Computed values

| Crystal | Space group | System | Functional | Remark | Result | observed |
|---|---|---|---|---|---|---|
| LaHfSbO$_{6}$(0001) slab | P312, trigonal | - | band alignment (HSE06, as a correction to r2SCAN) | about 2.1 eV less on a face of like energy | barrier for electrons from cubic SiC by HSE06 3.45 eV | - |
| Mg$_{15}$Hf$_{48}$BiN$_{16}$ | Fmm2, orthorhombic | - | r²SCAN | - | shear modulus 77 GPa; Young's modulus 191 GPa | - |
| Fe5Ni2ZnSb16 | P2/m | (100) surface | r²SCAN | - | surface energy 0.8 J/m2 | - |
| TaTe4 | P4/mcc | - | PBEsol | - | energy of formation -0.3 eV/atom | - |
| Ca$_{13}$Au$_{7}$ | R$\bar{3}$, rhombohedral | - | r²SCAN | - | bulk modulus 23 GPa | - |
| KNbO3 | R-3 | - | HSE06 | - | energy of formation -2.6 eV/atom | KNbO3 (orthorhombic perovskite, Amm2): formation enthalpy -1336 kJ/mol (powder, 298 K, oxide melt solution calorimetry with thermochemical cycle) |
| ordered Cd$_{0.5}$Zn$_{0.5}$SiP$_{2}$ | I$\bar{4}$, tetragonal | magnesium interstitial | the study of a defect (r2SCAN, against HSE06's band edges) | - | defect's formation energy in mid-gap, under the growth that favours it 2.24 eV; interstitial's formation energy in mid-gap, from its element 1.25 eV | - |
| TaPt$_{4}$ | I4/m, tetragonal | - | r²SCAN | - | net moment 0.0 μB/atom | - |
| BiP$_{5}$ | P2$_{1}$/m, monoclinic | - | r2SCAN+rVV10 | - | net moment 0.0 μB/atom | - |
| clinopyroxene NaInGe$_{2}$O$_{6}$ | - | - | r²SCAN | - | volume 13 Å³/atom | volume 12.54 Å³/atom (293 K, diffraction) |
| BaAg$_{2}$Bi$_{2}$ | P4/nmm, tetragonal | - | r²SCAN | - | energy of formation -0.5 eV/atom | - |
| Fe$_{15}$Pt$_{40}$As | P1, triclinic | - | r²SCAN | - | density 17.54 g/cm³; energy above competing phases 90 meV/atom; cohesive energy 5.58 eV/atom; states at Fermi level 0.64 per eV per atom | - |